Calculated properties

crystal & space group & experiment & method & result \\
\hline
KO2Cl & Cmcm & volume = 18.07 Å³/atom (293 K, diffraction) & DFT-r2SCAN & V/N 18 Å^3/atom \\
hafnium cobalt zinc germanide HfCo4Zn2Ge & P4/mmm & - & DFT (LDA) & density of states within about 0.2 eV of the Fermi energy 0.416 states/eV per atom \\